{"compound": "BeS", "space_group": "R-3m", "method": "HSE06+D3", "lattice constant a [Å]": 5.962, "lattice constant b [Å]": 3.443, "lattice constant c [Å]": 6.406, "density [g/cm³]": 2.182, "mean distance to the nearest neighbour [Å]": 2.076, "mean distance from S to its 4 nearest neighbours [Å]": 2.102, "expt.": "BeS (cubic, F-43m): density = 2.36 g/cm³ (298 K)"}
{"compound": "ε-Mn₄N", "system": "P = 3 GPa", "method": "r²SCAN", "lattice constant a [Å]": 3.950, "density [g/cm³]": 6.298, "mean distance to the nearest neighbour [Å]": 2.139, "shortest distance from Mn to its first shell of neighbours [Å]": 1.975, "longest distance from Mn to its first shell of neighbours [Å]": 2.793, "change in volume [%]": -2.519, "expt.": "Mn4N (Pm-3m) at ambient pressure: a = 3.865 Å (powder, X-ray diffraction), density = 6.76 g/cm³ (X-ray)"}
{"compound": "Sn4TiS4Se6", "space_group": "P3m1", "system": "+1.5% biaxial strain in the (0001) plane", "method": "r²SCAN+D3(BJ)", "lattice constant a [Å]": 3.769, "lattice constant c [Å]": 30.04, "density [g/cm³]": 5.054, "mean distance to the nearest neighbour [Å]": 2.625, "shortest distance from Sn to its first shell of neighbours [Å]": 2.604, "longest distance from Sn to its first shell of neighbours [Å]": 2.696}
{"compound": "B2NP", "space_group": "P3m1", "system": "+3% biaxial strain in the (11-20) plane", "method": "r²SCAN", "lattice constant a [Å]": 2.948, "lattice constant c [Å]": 5.003, "density [g/cm³]": 2.999, "mean distance to the nearest neighbour [Å]": 1.712, "shortest distance from P to its first shell of neighbours [Å]": 1.858, "longest distance from P to its first shell of neighbours [Å]": 2.041}
{"compound": "HfN₂OTi", "space_group": "I4mm, no. 107", "system": "biaxial ε∥ = +0.8%, (110) plane", "method": "r²SCAN", "lattice constant a [Å]": 3.891, "lattice constant c [Å]": 10.48, "density [g/cm³]": 5.658, "mean distance to the nearest neighbour [Å]": 1.935, "shortest distance from O to its first shell of neighbours [Å]": 1.791, "longest distance from O to its first shell of neighbours [Å]": 1.978}
{"compound": "MgO₄Se", "space_group": "Pmn2₁, no. 31", "method": "r²SCAN", "lattice constant a [Å]": 5.985, "lattice constant b [Å]": 4.923, "lattice constant c [Å]": 4.786, "density [g/cm³]": 3.939, "mean distance to the nearest neighbour [Å]": 1.710}
{"compound": "chalcopyrite CuAlSe2", "space_group": "I-42d", "system": "+0.75% uniaxial strain along [110]", "method": "HSE", "lattice constant a [Å]": 5.658, "lattice constant c [Å]": 11.00, "density [g/cm³]": 4.688, "mean distance to the nearest neighbour [Å]": 2.414, "shortest distance from Se to its first shell of neighbours [Å]": 2.402, "longest distance from Se to its first shell of neighbours [Å]": 2.454, "expt.": "unstrained CuAlSe2 (I-42d): a = 5.606, c = 10.9 Å (powder); unstrained CuAlSe2 (chalcopyrite, I-42d): density = 4.7 g/cm³"}
{"compound": "IrRh2Al4", "space_group": "Cmmm", "method": "r²SCAN", "lattice constant a [Å]": 5.777, "lattice constant b [Å]": 8.468, "lattice constant c [Å]": 4.213, "density [g/cm³]": 8.154, "mean distance to the nearest neighbour [Å]": 2.558}
{"compound": "AgGaTe₂", "space_group": "P4̄m2, no. 115", "method": "r²SCAN", "lattice constant a [Å]": 4.333, "lattice constant c [Å]": 6.535, "density [g/cm³]": 5.857, "mean distance to the nearest neighbour [Å]": 2.690, "expt.": "AgGaTe2 (chalcopyrite, I-42d): density = 6.05 g/cm³ (X-ray)"}
{"compound": "FeMn₃Ni₂", "space_group": "P4/mmm, no. 123", "system": "biaxial ε∥ = -3%, (110) plane", "method": "r²SCAN", "lattice constant a [Å]": 2.884, "lattice constant c [Å]": 8.483, "density [g/cm³]": 7.968, "mean distance to the nearest neighbour [Å]": 2.428, "shortest distance from Ni to its first shell of neighbours [Å]": 2.418, "longest distance from Ni to its first shell of neighbours [Å]": 2.884}
{"compound": "Br₅Cs₂ITi", "space_group": "I4mm, no. 107", "system": "biaxial ε∥ = +0.5%, (110) plane", "method": "r²SCAN", "lattice constant a [Å]": 7.813, "lattice constant c [Å]": 10.95, "density [g/cm³]": 4.174, "mean distance to the nearest neighbour [Å]": 2.853, "shortest distance from Cs to its first shell of neighbours [Å]": 3.886, "longest distance from Cs to its first shell of neighbours [Å]": 3.910}
{"compound": "SeTi", "space_group": "Pnma, no. 62", "method": "r²SCAN", "lattice constant a [Å]": 6.457, "lattice constant b [Å]": 3.480, "lattice constant c [Å]": 6.238, "density [g/cm³]": 6.010, "mean distance to the nearest neighbour [Å]": 2.531, "expt.": "a = 6.462, b = 3.494, c = 6.222 Å (X-ray diffraction, on the paper's own axes)"}
{"compound": "V3W", "space_group": "Fm-3m", "method": "r²SCAN", "lattice constant a [Å]": 6.055, "density [g/cm³]": 10.07, "mean distance to the nearest neighbour [Å]": 2.622}
{"compound": "AlBO₄Zn", "space_group": "I4̄, no. 82", "method": "r²SCAN", "lattice constant a [Å]": 4.498, "lattice constant c [Å]": 6.993, "density [g/cm³]": 3.925, "mean distance to the nearest neighbour [Å]": 1.589, "shortest distance from B to its first shell of neighbours [Å]": 1.474, "longest distance from B to its first shell of neighbours [Å]": 1.474}
{"compound": "ordered Si₀.₁Ge₀.₉", "space_group": "I4̄m2, no. 119", "system": "ε_[110] = +0.8%, uniaxial", "method": "HSE", "lattice constant a [Å]": 4.013, "lattice constant c [Å]": 28.23, "density [g/cm³]": 4.981, "mean distance to the nearest neighbour [Å]": 2.449, "shortest distance from Ge to its first shell of neighbours [Å]": 2.425, "longest distance from Ge to its first shell of neighbours [Å]": 2.463}
{"compound": "ordered Sn₀.₀₆₂₅Ge₀.₇₅Si₀.₁₈₇₅", "space_group": "P3m1, no. 156", "system": "biaxial ε∥ = -3%, (0001) plane", "method": "r²SCAN", "lattice constant a [Å]": 3.889, "lattice constant c [Å]": 26.67, "density [g/cm³]": 5.109, "mean distance to the nearest neighbour [Å]": 2.407, "shortest distance from Si to its first shell of neighbours [Å]": 2.384, "longest distance from Si to its first shell of neighbours [Å]": 2.412}
{"compound": "tetragonal S₂Si", "system": "ε_[110] = +2.25%, uniaxial", "method": "r²SCAN", "lattice constant a [Å]": 5.615, "lattice constant c [Å]": 8.581, "density [g/cm³]": 2.264, "mean distance to the nearest neighbour [Å]": 2.136, "shortest distance from Si to its first shell of neighbours [Å]": 2.136, "longest distance from Si to its first shell of neighbours [Å]": 2.138, "expt.": "unstrained S2Si (I-42d): a = 5.42, c = 8.718 Å (diffraction); unstrained S2Si (orthorhombic, Ibam): density = 2.02 g/cm³"}
{"compound": "AlGaIn₂Se₄", "space_group": "C2, no. 5", "system": "biaxial ε∥ = +1.5%, (001) plane", "method": "r²SCAN", "lattice constant a [Å]": 10.05, "lattice constant b [Å]": 8.793, "lattice constant c [Å]": 7.200, "density [g/cm³]": 4.677, "mean distance to the nearest neighbour [Å]": 2.601, "shortest distance from Ga to its first shell of neighbours [Å]": 2.427}
{"compound": "Ge₂I₆Sr", "space_group": "C2/m, no. 12", "method": "r²SCAN+rVV10", "lattice constant a [Å]": 18.59, "lattice constant b [Å]": 4.375, "lattice constant c [Å]": 8.815, "density [g/cm³]": 4.699, "mean distance to the nearest neighbour [Å]": 3.028, "β of the conventional cell [°]": 101.4}
{"compound": "AlHO₂", "space_group": "R3m, no. 160", "method": "r²SCAN", "lattice constant a [Å]": 2.852, "lattice constant c [Å]": 13.31, "density [g/cm³]": 3.187, "mean distance to the nearest neighbour [Å]": 1.355, "expt.": "AlHO2 (diaspore, Pnma): density = 3.4 g/cm³ (specific gravity)"}
{"compound": "F₂HNa", "space_group": "Pnnm, no. 58", "method": "r²SCAN", "lattice constant a [Å]": 4.690, "lattice constant b [Å]": 5.494, "lattice constant c [Å]": 3.378, "density [g/cm³]": 2.365, "mean distance to the nearest neighbour [Å]": 1.426, "mean distance from F to its nearest neighbour [Å]": 1.136, "expt.": "F2HNa (R-3m): density = 2.14 g/cm³"}
{"compound": "CuPt-ordered GaP₀.₅As₀.₅", "method": "r²SCAN", "lattice constant a [Å]": 3.929, "lattice constant c [Å]": 19.26, "density [g/cm³]": 4.748, "mean distance to the nearest neighbour [Å]": 2.384, "shortest distance from As to its first shell of neighbours [Å]": 2.423, "longest distance from As to its first shell of neighbours [Å]": 2.451}
{"compound": "LaNb₂Ru₃", "space_group": "P4/mmm, no. 123", "method": "r²SCAN", "lattice constant a [Å]": 3.166, "lattice constant c [Å]": 10.77, "density [g/cm³]": 9.661, "mean distance to the nearest neighbour [Å]": 2.737, "mean distance from Nb to its 8 nearest neighbours [Å]": 2.702}
{"compound": "Nb3In", "space_group": "Pm-3n", "system": "at 3 GPa", "method": "r²SCAN", "lattice constant a [Å]": 5.277, "density [g/cm³]": 8.892, "mean distance to the nearest neighbour [Å]": 2.717, "shortest distance from In to its first shell of neighbours [Å]": 2.950, "longest distance from In to its first shell of neighbours [Å]": 2.950, "change in volume [%]": -1.792, "expt.": "Nb3In (A15, Pm-3n): a = 5.303 Å (high-pressure synthesised)"}